[HSE06 hybrid DFT] scheelite-type scandium vanadate, +1% biaxial strain in the (110) plane: theoretical band gap = 3.88 eV; vs measured: unstrained ScVO4 (I41/amd): optical gap 3.49 eV (77 K, lowest band of the luminescence excitation spectrum)
[rVV10] V4Se4Br3Cl [Cm]: theoretical band gap = 0.34 eV